DFT-PBE predicts that Ni2AuSn (space group F-43m) has a mean atomic volume of 15.3 Å^3/atom.
SCAN predicts that Re3Al (space group Cmcm) has a theoretical E_gap of 0.00 eV.
DFT-r2SCAN predicts that PdPt3GeSi3 (space group Pm) (biaxially strained by +1% in the (010) plane) has a maximum first-shell bond length around palladium of 3.014 Å and an εzz (z normal to the (010) plane) of -1.096 %.
DFT (LDA) gives Cs2Pb2Cl3Br3 (space group Cm) a hole conductivity effective mass (directional harmonic mean) of 0.190 mₑ.
DFT (LDA) predicts that B2 AlPt has a DOS within ~0.2 eV of EF of 0.337 states/eV per atom and a mean carrier speed at the Fermi energy of 10.07 10⁵ m/s.
WC predicts that antiperovskite InSc3C (remark: doubtful) has a DOS within ~0.2 eV of EF of 0.158 states/eV per atom.
DFT (LDA) gives PtHfSSe3 (space group P3m1) ([11-20], [0001] shear strain component = +4.5%) a theoretical E_gap of 0.00 eV.
RPBE predicts that Cs2Te (space group P63/mmc) has a mean atomic volume of 55.3 Å^3/atom.
HSE03 predicts that tetragonal hafnium oxide has a theoretical minimum direct band gap of 6.086 eV. As measured, HfO2 (monoclinic, P21/c) has a smallest direct gap of 5.61 eV (powder, 300 K, diffuse reflectance).
SevenNet-0 (machine-learned potential) predicts that InScSiGeO7 (space group P1) (biaxially strained by +2.4% in the (001) plane) has an energy difference ΔE with respect to the unstrained lattice of 8.417 meV atom⁻¹ and a direction-averaged in-plane stress σip (positive for tension) of 4.332 GPa.
DFT-r2SCAN predicts that anatase-type zirconia has a transverse wave speed cT in a polycrystalline solid of 2.839 km/s and a Debye temperature from elastic wave velocities of 393.9 K. In experiments on ZrO2 (phase not stated), the transverse speed of sound is 3660 m/s, or 3.66 km/s (ceramic, sample density 5.70 g/cm3).
DFT-PBE predicts that Ni3PtGe2Si2 (space group P4mm) has a DOS within ~0.2 eV of EF of 0.325 states/eV per atom.